Task: estimate the DFT-HSE06 result for a 2D slab of Bi2Sb2S3Te3.
Answer: computed width of the largest electronic gap close to E_F 1.181 eV and computed HOMO-LUMO gap 1.181 eV

Task: estimate the DFT-PBEsol result for a Cu dopant on a Mg site (Cu_Mg) in MgCdSn2O6 in R3, #146 (sublattice concentration 1/4).
Answer: computed width of the largest electronic gap close to E_F 0.499 eV and computed HOMO-LUMO gap 0.000 eV

Task: estimate the DFT-HSE06 result for In3Ga3Al2N8 in Cm.
Answer: computed width of the largest electronic gap close to E_F 1.884 eV and computed HOMO-LUMO gap 1.884 eV

Q: What does HSE06@PBE give for a neutral vacant O site (Va_O) (site 3 of 3) in Li2AgAl3O6 in C2/m, #12 (periodic cell with 36 atoms)?
A: The computed width of the largest electronic gap close to E_F is 2.265 eV and the computed HOMO-LUMO gap is 2.265 eV.

Task: estimate the B3LYP result for a neutral vacant Ga site (Va_Ga) (site 1 of 3) in ordered In0.5Ga1.5O3 in R3, #146 (periodic cell with 40 atoms).
Answer: computed width of the largest electronic gap close to E_F 1.601 eV, computed HOMO-LUMO gap 1.564 eV, net μ_spin per cell 3 μB and largest single-site spin moment (m_max) 0.543 μB
When In0.5Ga1.5O3 (alloy) is measured, the band gap is 4.55 eV (film).

Q: What does HSE06@PBE give for NaGaH4 in Cmcm, #63?
A: The computed width of the largest electronic gap close to E_F is 5.824 eV and the computed HOMO-LUMO gap is 5.824 eV.

Q: What does DFT-PBEsol give for a Sr dopant on a Rb site (Sr_Rb) in CsRbNiF6 in F-43m, #216 (sublattice concentration 1/4)?
A: The computed width of the largest electronic gap close to E_F is 1.480 eV and the computed HOMO-LUMO gap is 0.000 eV.

Task: estimate the PBE0@PBE result for a neutral vacant O site (Va_O) (site 2 of 4) in orthorhombic LaTaO4 (periodic cell with 24 atoms).
Answer: computed width of the largest electronic gap close to E_F 3.628 eV and computed HOMO-LUMO gap 2.040 eV

Task: estimate the r2SCAN+D3(BJ) result for a neutral Cd vacancy (site 2 of 2) in MgCd2ZnO4 in Pm (32-atom cell).
Answer: computed width of the largest electronic gap close to E_F 1.085 eV and computed HOMO-LUMO gap 0.000 eV

Q: What does DFT-HSE06 give for an As dopant on a Se site (As_Se) in Mg2SnZn3S3Se3 in P31m, #157 (sublattice concentration 1/9) (remark: doubtful: the step to a band edge, which was taken from another method's bands, may not hold here)?
A: The computed width of the largest electronic gap close to E_F is 0.519 eV and the computed HOMO-LUMO gap is 0.485 eV.

Task: estimate the DFT-PBEsol result for a neutral O interstitial in In2GeSiO7 in Cm (33-atom cell).
Answer: computed width of the largest electronic gap close to E_F 2.040 eV and computed HOMO-LUMO gap 2.040 eV

Q: What does HSE06@PBE give for a neutral vacant S site (Va_S) (site 6 of 6) in CdZn5S6 in P3m1, #156 (periodic cell with 36 atoms)?
A: The computed width of the largest electronic gap close to E_F is 2.545 eV and the computed HOMO-LUMO gap is 2.545 eV.

Task: estimate the DFT-HSE06 result for a 2D slab of AlBN2.
Answer: computed width of the largest electronic gap close to E_F 4.510 eV and computed HOMO-LUMO gap 4.510 eV

Task: estimate the DFT-HSE06 result for AlS in P63mc, #186.
Answer: computed width of the largest electronic gap close to E_F 2.212 eV and computed HOMO-LUMO gap 2.212 eV

Task: estimate the RPBE result for neutral F in an interstitial position (F_i) in rutile TiO2 (periodic cell with 24 atoms).
Answer: computed width of the largest electronic gap close to E_F 1.041 eV and computed HOMO-LUMO gap 1.041 eV
Experiment gives undoped TiO2 (rutile, P42/mnm) a band gap of 3.05 eV.

Task: estimate the HSE06@PBE result for SnSi7C8 in Pm.
Answer: computed width of the largest electronic gap close to E_F 2.479 eV and computed HOMO-LUMO gap 2.479 eV